First-principles data

SbScSeTe2, two-dimensional (2D) nanosheet
functional: PBEsol
remark: doubtful
EA: 4.0 eV

CuPt-ordered AlInP2
functional: HSE06
calculated band gap Eg: 2.0 eV
measured: Al0.5In0.5P (alloy, F-43m): smallest direct gap = 2.61 eV (film, 6e+17 carriers per cm³, p-type cladding layer in laser structure, photoreflectance)

HfS2Se2Sn (Pm, #6), two-dimensional (2D) nanosheet, 1 layer
functional: HSE06
remark: doubtful: the step to a band edge, which was taken from another method's bands, may not hold here
calculated lowest direct bandgap: 1.250 eV

CuSc (Cmcm), (010) surface, 14.8 Å film
functional: PBE
WF: 3.4 eV

MoO4W (Cm, #8), two-dimensional (2D) nanosheet, 5 layers
functional: PBE+D3(BJ)
mean nearest-neighbor separation: 2.030 Å
distance between the outermost atomic planes: 22.46 Å
average spacing between neighboring layers: 4.998 Å

Cs2O(11-20) (R-3m, #166), 10.7 Å film
functional: HSE06@PBE
calculated lowest direct bandgap: 1.852 eV
measured: bulk Cs2O (R-3m): smallest direct gap = 2.2 eV (powder, 4.2 K, optical absorption)

LaYAl2O6 (R32), Zr substituting for Y, 1 in 4
functional: r²SCAN
substitution energy: 3.6 eV

Pt4S4Se3Te (P1, #1), neutral Se-on-Pt antisite (next to 4 S and 2 Se), 24-atom cell, from the pure elements
functional: LAK
remark: doubtful: it includes the strain energy of another functional's geometry
energy of formation: 3.0 eV

GeNi2Si(100) (Pmn21, #31), 8.4 Å film
functional: PBEsol
mean nearest-neighbor separation: 2.275 Å
distance between the top and bottom atomic planes of the slab: 6.846 Å
shortest interatomic distance: 2.227 Å

orthorhombic BaI2 (Pnma), (001) surface, 21.1 Å film
functional: PBE+D3
ionization energy: 5.3 eV

AgAuBa2Bi2 (P-6m2, #187), substitutional Mg impurity at the Au site, 1 in 4
functional: LDA
lattice constant a: 4.895 Å
unit cell dimension c: 8.852 Å
average of the 3 shortest interatomic distances from the doping site: 2.870 Å
change in cell volume per atom: -0.181 %

AgAsFe(001) (P4/nmm, #129), 12.2 Å film
functional: PBEsol
remark: doubtful
WF: 3.6 eV

Mo3S8W (Pmm2, #25), neutral S vacancy defect (site 1 of 4), 24-atom cell, from the pure elements
functional: PBE+D3(BJ)
energy of formation: 3.4 eV

AsBIn2P2 (I-4m2, #119), neutral In-on-As antisite, 30-atom cell, from the pure elements
functional: PBEsol
energy of formation: 1.4 eV

AsF6Li (R-3, #148), substitutional Sb impurity at the As site, 1 in 4
functional: LDA
remark: doubtful: it includes the strain energy of another functional's geometry
substitution energy: -1.4 eV

delafossite CuScO2 (R-3m), neutral Cu vacancy, 28-atom cell
functional: PBEsol
remark: doubtful
calculated largest gap near EF: 2.524 eV
measured: undoped CuScO2 (3-layer polytype, R-3m): optical gap = 3.88 eV (powder, UV-vis absorption spectra)

CGaMo2 MAX phase (P63/mmc, #194)
functional: PBEsol
N(E) within ~0.4 eV of EF: 0.571 states/eV per atom

HfTiCl8 (P2), I substituting for Cl (site 4 of 4), 1 in 24
functional: r2SCAN+rVV10
remark: doubtful: it includes the strain energy of another functional's geometry
substitution energy: 1.1 eV

N2NbV(11-20) (P3m1, #156), 7.8 Å film
functional: PET-MAD-S 1.6 (machine-learned potential)
γ_surf: 1.7 J m-2

GeO4Zr(001) (I41/a, #88), 7.9 Å film
functional: PBE0@PBE
calculated lowest direct bandgap: 6.732 eV

HfO10Sc2Y2Zr (Cm, #8)
functional: SevenNet-0 (machine-learned potential)
polycrystalline shear wave velocity: 3.253 km s⁻¹
θD from elastic constants: 442.3 K

Ta3Pb3Se4S2 (P321)
functional: LDA
formation energy per atom: -0.8 eV per atom

AsGa4P3 (R-3m, #166), neutral Ga vacancy defect (next to 1 Ga and 3 P), 32-atom cell
functional: PBE
remark: doubtful: the moment doesn't fit the electron count, so bands are partly filled on this k-mesh
cell spin magnetic moment: 0.692 Bohr magnetons
largest on-site spin moment: 0.076 Bohr magnetons

CdPbSnTe3 (P3m1, #156), neutral Sn-on-Te antisite (next to 3 Pb and 3 Sn), 24-atom cell, from the pure elements
functional: r²SCAN
remark: doubtful
energy of formation: 1.7 eV